Computed values

According to PBEsol, a (100) film of Ta2Al3 (about 9 Å thick) has a lattice parameter a of 5.293 Å, a b of 7.091 Å, an avg. NN distance r_NN of 2.652 Å and a thickness t measured between outermost atomic centres of 8.407 Å.

According to HSE06, Mg3BN3 (space group P63/mmc) has a lattice parameter a of 3.533 Å and a cell length c of 16.02 Å. In experiments on Mg3BN3 (P63/mmc), a = 3.545, c = 16.035 Å (diffraction).

According to r2SCAN, trigonal As2CaNi2Y (space group P-3m1) has a lattice parameter a of 4.011 Å and a cell length c of 8.049 Å.

At the r2SCAN level, hexagonal Ni5Sc (space group P6/mmm) shows a lattice parameter a of 4.704 Å, a cell length c of 3.917 Å, a crystal density of 7.488 g/cm3, an avg. NN distance r_NN of 2.423 Å and an avg. distance from Ni to its 6 NNs of 2.371 Å. In the lab, it shows a = 4.69, c = 3.887 Å (diffraction).

At the r2SCAN level, iron substituting for niobium (Fe_Nb) in cubic NbO (space group Pm-3m) (1 in every 12 substituted) shows a lattice parameter a of 4.201 Å, a mean dopant-site bond length (CN = 4) of 2.105 Å and a relative change in volume per atom of -1.159 %.

According to HSE06, Cs2MgCl4 (space group I4/mmm) has a lattice parameter a of 5.131 Å, a cell length c of 17.02 Å, a crystal density of 3.201 g/cm3, an avg. NN distance r_NN of 2.815 Å and a mean nearest-neighbour (NN) separation for chlorine of 2.529 Å.

According to rVV10, aluminum substituting for vanadium (Al_V) (site 1 of 2) in orthorhombic S8TaV2W (space group Pmm2) (1 in every 4 substituted) has a lattice parameter a of 3.280 Å, a b of 12.21 Å, a cell length c of 5.668 Å, a mean dopant-site bond length (CN = 6) of 2.458 Å and a relative change in volume per atom of 1.134 %.

According to r2SCAN, nitrogen substituting for oxygen (N_O) (site 2 of 2) in monoclinic AuLaOS (space group P21) (1 in every 8 substituted) has a lattice parameter a of 5.937 Å, a b of 5.935 Å, a cell length c of 11.24 Å and a mean dopant-site bond length (CN = 4) of 2.359 Å.

According to PBEsol, M'-type GdO4Ta has a lattice parameter a of 5.149 Å, a b of 5.474 Å, a cell length c of 5.331 Å, a crystal density of 8.956 g/cm3, an avg. NN distance r_NN of 1.981 Å and a conventional-cell β of 96.95 degrees. As measured, it has a = 5.17 Å (on the paper's own axes).

According to r2SCAN, tantalum substituting for manganese (Ta_Mn) in cubic Al12Mn (space group Im-3) (1 in every 4 substituted) has a lattice parameter a of 7.468 Å, a mean dopant-site bond length (CN = 12) of 2.726 Å and a relative change in volume per atom of 2.173 %.

According to r2SCAN, orthorhombic Al8AsP6Sb (space group Amm2) has a lattice parameter a of 7.908 Å, a b of 7.908 Å and a cell length c of 11.17 Å.

According to r2SCAN+D3(BJ), Sc substituting for Mo (next to 3 S and 3 Se) in Mo2V2S5Se3 (space group P1) (1 in 4) has a lattice parameter a of 3.277 Å, a b of 5.679 Å, a cell length c of 12.76 Å, a mean dopant-site bond length (CN = 6) of 2.545 Å and a relative change in volume per atom of 3.697 %.

At the rev-vdW-DF2 level, sulfur substituting for bromine (S_Br) in rhombohedral AcBrHI (space group R3m) (1 in every 7 substituted) shows a lattice parameter a of 4.331 Å, a cell length c of 21.89 Å, a mean dopant-site bond length (CN = 6) of 3.030 Å and a relative change in volume per atom of -0.988 %.

According to r2SCAN, orthorhombic Ag2Pd3 (space group Fmmm) has a lattice parameter a of 3.949 Å, a b of 3.953 Å, a cell length c of 20.28 Å, a crystal density of 11.22 g/cm3, an avg. NN distance r_NN of 2.787 Å and an avg. distance from Pd to its 12 NNs of 2.813 Å.

According to r2SCAN, gallium substituting for copper (Ga_Cu) in infinite-layer CaCuO2 (1 in every 8 substituted) has a lattice parameter a of 3.854 Å, a cell length c of 3.157 Å, a mean dopant-site bond length (CN = 4) of 1.893 Å and a relative change in volume per atom of 0.878 %.

At the r2SCAN level, magnesium substituting for indium (Mg_In) in monoclinic Cu4In (space group C2/c) (1 in every 6 substituted) shows a lattice parameter a of 6.647 Å, a b of 12.45 Å, a cell length c of 4.074 Å, a mean dopant-site bond length (CN = 13) of 2.719 Å and a relative change in volume per atom of -0.751 %.

According to r2SCAN, TiNbC (space group R-3m) has a lattice parameter a of 3.113 Å and a cell length c of 29.41 Å.

At the r2SCAN level, Zn substituting for Li in Li2VF6 (space group P42/mnm) (1 in 8) shows a lattice parameter a of 4.598 Å, a cell length c of 8.950 Å, a mean dopant-site bond length (CN = 6) of 2.017 Å and a relative change in volume per atom of 1.825 %.

At the PBEsol level, tellurium substituting for selenium (Te_Se) (3-fold site) in a sheet of SbSe2 (1 in every 48 substituted) shows a lattice parameter a of 4.047 Å, a b of 15.32 Å, a thickness t measured between outermost atomic centres of 3.483 Å, a mean dopant-site bond length (CN = 3) of 2.957 Å and a change in the in-plane area per atom of 0.191 %.

According to r2SCAN, niobium substituting for titanium (Nb_Ti) (next to 7 Al and 7 Ti) in rhombohedral Al2Ti3 (space group R-3m) (1 in every 21 substituted) has a lattice parameter a of 4.488 Å, a cell length c of 14.21 Å, a mean dopant-site bond length (CN = 14) of 2.961 Å and a relative change in volume per atom of 0.086 %.

At the r2SCAN level, arsenic substituting for nitrogen (As_N) in tetragonal MoNTa (space group P4/nmm) (25% As doping) shows a lattice parameter a of 3.038 Å, a cell length c of 9.868 Å, a mean dopant-site bond length (CN = 6) of 2.844 Å and a relative change in volume per atom of 23.08 %.

According to r2SCAN, nickel substituting for iridium (Ni_Ir) in A15 IrV3 (1 in every 8 substituted) has a lattice parameter a of 4.743 Å, a mean dopant-site bond length (CN = 12) of 2.635 Å and a relative change in volume per atom of -0.795 %.

According to HSE06, tetragonal Ag2KPSe4 (space group I-42m) has a lattice parameter a of 6.957 Å, a cell length c of 8.817 Å, a crystal density of 4.683 g/cm3, an avg. NN distance r_NN of 2.479 Å and a shortest interatomic distance of 2.213 Å.

At the PBEsol level, tetragonal MgNNi (space group P42/mmc) shows a lattice parameter a of 3.460 Å and a cell length c of 5.915 Å.